We ran hybrid DFT (HSE06) on Co₂PtNi₂(110) [I4/mmm] (7.3 Å thick layer) (remark: doubtful: the run may have ended in a false, metastable or unconverged electronic or spin state) and found that its WF is 4.46 eV. When Co2NiCu2 [I4mm] is calculated with DFT (PBEsol), the atomic volume is 10.8 Å³ per atom. We ran DFT (r2SCAN) on La₄Sn₂O(100) [I4/mmm] (9.6 Å thick layer) and found that its mean nearest-neighbour distance is 2.844 Å, its geometric slab thickness excluding atomic radii is 8.189 Å and its shortest interatomic distance is 2.338 Å. We ran DFT (r2SCAN) on SrMg₆La₅ [Immm] and found that its length of lattice vector a is 5.670 Å, its lattice parameter b is 8.021 Å, its unit-cell edge length c is 17.00 Å, its volumetric mass density is 3.986 g cm⁻³, its mean nearest-neighbour distance is 3.433 Å and its shortest interatomic distance is 3.408 Å. When In substituting for Zn (site 2 of 2) in Zn3MoN4 [Pmn21] (1 in 12) is calculated with DFT (r2SCAN), the length of lattice vector a is 6.538 Å, the lattice parameter b is 5.670 Å, the unit-cell edge length c is 5.333 Å, the doped-site bond distance d_avg, averaged over the 4 nearest neighbours is 2.141 Å and the relative change in volume per atom is 2.144 %. When Ti4SiC2S [P-6m2] is calculated with DFT (PBEsol), the lowest zone-centre optic mode frequency (negative when imaginary) is 139.1 1/cm. We ran hybrid DFT (HSE06) on the La_Zn⁰ defect (site 3 of 3) in La₂CuZn₄Al₃ [P4̄m2] (30-atom cell, μi = μi(pure element)) (remark: doubtful: it includes the strain energy of another functional's geometry) and found that its formation energy is 1.72 eV. We ran r2SCAN+D4 on the Fᵢ⁰ defect in Cs₃KAu₂P₂ [Pm] (calculated in a cell of 32 atoms) and found that its theoretical maximum bandgap in the neighbourhood of the Fermi energy is 0.946 eV and its theoretical E_gap (HOMO-LUMO) is 0.068 eV. We ran DFT (r2SCAN) on a (010)-cut slab of Ni₂SnSb (thickness: approx. 10 Å, indexing: ordered cell, substitution: Ge for outermost Sn) and found that its average DOS within approximately ±0.2 eV of the Fermi level is 0.517 states/eV per atom. In experiments on bulk Ca2CdAs2 (Cmc21), the band gap is 1.0 eV (UV/vis absorption). When Ca₂CdAs₂(100) [Cmc2₁] (8.6 Å thick layer) is calculated with HSEsol, the theoretical direct gap Eg,dir is 1.049 eV. We ran hybrid DFT (HSE06) on the Sb_As⁰ defect in B₄PAsSb₂ [I4̄2m] (32-atom cell, μi = μi(pure element)) (remark: doubtful: it includes the strain energy of another functional's geometry) and found that its formation energy is 0.62 eV. We ran r2SCAN+D3(BJ) on the Cu_Si⁰ defect (next to 6 Cu and 3 Mg) in MgCuSi [P31m] (27-atom cell, μi = μi(pure element)) (remark: doubtful: it includes the strain energy of another functional's geometry) and found that its formation energy is 0.16 eV. When Au₂CuSn₃(100) [C2/m] (19.5 Å thick layer) is calculated with DFT (PBEsol), the surface energy per unit area is 0.93 J/m2. We ran DFT (r2SCAN) on the Nb_Si defect in A15 trimolybdenum silicide (12.5% Nb doping) and found that its length of lattice vector a is 4.914 Å, its doped-site bond distance d_avg, averaged over the 12 nearest neighbours is 2.801 Å and its relative change in volume per atom is 1.922 %. When Hf₂ZrCN₂ [C2/m] is calculated with DFT (PBEsol), the average DOS within approximately ±0.4 eV of the Fermi level is 0.255 states/eV per atom. We ran DFT (PBEsol) on RuAl₂ [I4/mmm] and found that its spectral reflectance at 589 nm is 45.32 %, its 589 nm refractive index is 4.871, its 193 nm refractive index is 2.059 and its extinction coefficient κ (λ = 193 nm) is 3.099. We ran DFT (PBEsol) on the C_N defect (site 5 of 8) in WMo₂CrN₄ [P3m1] (12.5% C doping) (remark: doubtful: the average over energy may be far from the value at the Fermi level itself, and can even change the other way) and found that its average DOS within approximately ±0.4 eV of the Fermi level is 0.424 states/eV per atom. When HfTa [Pm-3m] is calculated with HISS, the average DOS within approximately ±0.4 eV of the Fermi level is 1.417 states/eV per atom and the mixing energy relative to Ta and Hf in the Im3̄m structure is 180.7 meV per atom. We ran hybrid DFT (HSE06) on ordered In₀.₅Ga₀.₅S(010) [P2₁/m] (9.2 Å thick layer) and found that its surface energy per unit area is 0.23 J/m2. We ran DFT (r2SCAN) on Li substituting for Ta in Ba2LaTaO6 [R-3] (1 in 4) and found that its substitution energy E_sub is 13.51 eV. When TaW₃Al₁₂ [Immm] is calculated with EAM (force field), the atomic volume is 16.8 Å³ per atom. In experiments on bulk UPt2Sn (ZrPt2Al type, P63/mmc), the band gap is 0 eV (a metal, no gap). When the (11-20) surface of UPt2Sn [P63/mmc] (6.2 Å film) is calculated with DFT (PBEsol), the theoretical energy band gap is 0.00 eV. We ran vdW-DF-C09 on a (110)-oriented surface of Sr₂P₂O₇ (strontium diphosphate) [C2/m] (5.7 Å thick layer) and found that its electron affinity is 1.06 eV. We ran MGGAC on Nb₅Co(010) [Cmmm] (13.3 Å thick layer) and found that its average DOS within approximately ±0.2 eV of the Fermi level is 1.030 states/eV per atom.